crystal & space group & case & measured & method & remark & result \\
\hline
W3NiB3H & Cmcm & - & - & DFT-r2SCAN & - & calculated band gap 0.0 eV \\
Fe3GaTe2 & P63/mmc & - & saturation moment per atom = 0.8039 μB (hexagonal layered, 2 K, SQUID magnetometry) & DFT-r2SCAN & - & net moment 1.2 μB per atom \\
CsCrBr$_{3}$ & I4/mcm & - & - & r2SCAN+U+rVV10 & - & largest atomic moment 3.63 μB; magnetisation 0.31 T; size of the spin polarisation at Fermi level 100 %; lead of parallel spins over the best other order 12 meV per magnetic atom \\
RbCuMnF$_{6}$ & C2/c & - & - & r2SCAN+rVV10 & - & calculated band gap 0.8 eV \\
Na$_{5}$InS$_{4}$ & P2$_{1}$ & - & - & DFT-r2SCAN & - & energy of formation -1.2 eV per atom \\
alpha-NiMoO$_{4}$ & C2/m & - & formation enthalpy = -251.3 kcal/mol (298 K) & r2SCAN+U & - & energy of formation -1.7 eV per atom \\
LiCuCoF$_{6}$ & Pc & - & - & a test of r2SCAN+U's magnetic order (no splitting calculated) & - & mean altermagnetic splitting in HSE06 0.000 eV \\
NaLi$_{2}$AlH$_{6}$ & P-1 & - & - & DFT-r2SCAN & - & energy of formation -0.3 eV per atom \\
half-Heusler ScPtSb & - & - & - & DFT-r2SCAN & - & Bader charge of Pt -1.59 e \\
CsRbFe$_{2}$Te$_{4}$ & C2 & - & - & r2SCAN+rVV10 & - & largest atomic moment 3.35 μB; magnetisation 0.00 T; lead of parallel spins over the best other order -392 meV per magnetic atom \\
1T-VCl$_{2}$ & - & - & density = 3.09 g/cm³ (hexagonal) & r2SCAN+U & - & density 2.95 g/cm³; energy above competing phases -225 meV/atom \\
MnGaGe & P4/nmm & - & - & DFT-r2SCAN & - & density 6.75 g/cm³; energy above competing phases 41 meV/atom; cohesive energy 3.43 eV/atom; states at Fermi level 0.43 per eV per atom \\
KPtAs & P63/mmc & no spin & - & DFT-r2SCAN & - & shear modulus 18 GPa; Young's modulus 48 GPa \\
ZnP2O6 & P21 & - & - & DD-r2SCANH with spin-orbit coupling & - & calculated band gap 10.2 eV \\
CsCl-type SmTl & - & - & - & DFT-r2SCAN & 4f levels left out & calculated band gap 0.0 eV \\
BaPd2As2 & I4/mmm & - & - & DFT-r2SCAN & - & density 7.47 g/cm³; energy above competing phases 16 meV/atom; cohesive energy 4.03 eV/atom; states at Fermi level 0.43 per eV per atom \\